crystal & space group & case & method & remark & result & measured \\
\hline
monoclinic SbSe$_{2}$ & C2/m & (11$\bar{5}$) slab & r2SCAN+rVV10 & - & surface energy 0.36 J/m2 & - \\
Sr2Fe2O5 & Pbam & - & r2SCAN+rVV10 & - & net magnetic moment 0.00 μB/atom & - \\
rhombohedral Ca$_{3}$CoRhO$_{6}$ & R$\bar{3}$c & - & DFT-r2SCAN & the magnetic order is undecided & net magnetic moment 0.36 μB/atom & saturation moment per atom = 0.3636 μB (in a saturating field, field-induced saturation magnetisation) \\
orthorhombic cadmium orthovanadate (Cd$_{3}$V$_{2}$O$_{8}$) & Pmc2$_{1}$ & - & DFT-HSE06 & - & computed least direct gap 4.40 eV & - \\
hexagonal Nb$_{3}$Se$_{4}$ & P6$_{3}$/m & (10$\bar{1}$0) slab & BEEF-vdW, on RPBE's structures & - & adsorption energy of O by BEEF-vdW -2.27 eV & - \\
Sr3Sn5 & Cmcm & - & DFT-r2SCAN & - & formation energy -0.63 eV/atom & - \\
tetragonal NdCoGe$_{3}$ & I4mm & - & DFT-r2SCAN & - & formation energy -0.52 eV/atom & - \\
triclinic Cs$_{2}$PbO$_{2}$ & P$\bar{1}$ & C$_\text{O}$ center & r2SCAN+rVV10, against HSE06's band edges & - & defect's donor level, below the conduction-band bottom 1.41 eV; defect's acceptor level, above the valence-band top 2.16 eV; defect's deepest level, from the nearer band edge 1.30 eV & - \\
orthorhombic MnRhGe & Pnma & (201) slab & DFT-r2SCAN & - & surface energy 1.50 J/m2 & - \\
monoclinic Li$_{4}$Co$_{2}$Si$_{3}$O$_{10}$ & C2/c & - & r2SCAN+U & - & volume 10.7 Å³/atom & - \\
L12 titanium trialuminide & - & H$_\text{i}$ center & DFT-r2SCAN & - & binding energy of one added H atom -0.67 eV; volume that one added H atom takes up 2.0 Å³; change of the cell's net moment with one H atom added 0.00 μB & - \\
cubic ScIn$_{7}$Al$_{24}$P$_{32}$ & P$\bar{4}$3m & - & r2SCANh & - & computed band gap with spin-orbit coupling 2.42 eV; density 2.98 g/cm³; energy above competing phases 36 meV/atom & - \\
rhombohedral Zr$_{2}$GeTe & R3m & (01$\bar{1}$5) slab & RPBE & - & adsorption energy of H by RPBE -0.64 eV; adsorption energy of S by RPBE -2.04 eV; adsorption energy of H less that of S by RPBE 1.40 eV & - \\
Sr6Ru3O14 & P3 & - & DFT-HSE06 & - & computed band gap 0.74 eV & - \\
α-Ga2O3 & R-3c & - & r2SCAN+U & - & shear modulus 104 GPa; Young's modulus 271 GPa & Ga2O3 (R-3c): Young's modulus = 283.4 GPa (film, (0001) face, nanoindentation); Ga2O3 (β, C2/m): shear modulus = 88 GPa (Voigt average from measured single-crystal stiffnesses) \\
orthorhombic Ba$_{3}$TaAs$_{3}$O & Pnma & vanadium dopant on a Ta site & r2SCAN+rVV10, against HSE06's band edges & - & defect's acceptor level, above the valence-band top 1.42 eV; defect's deepest level, from the nearer band edge 0.22 eV & - \\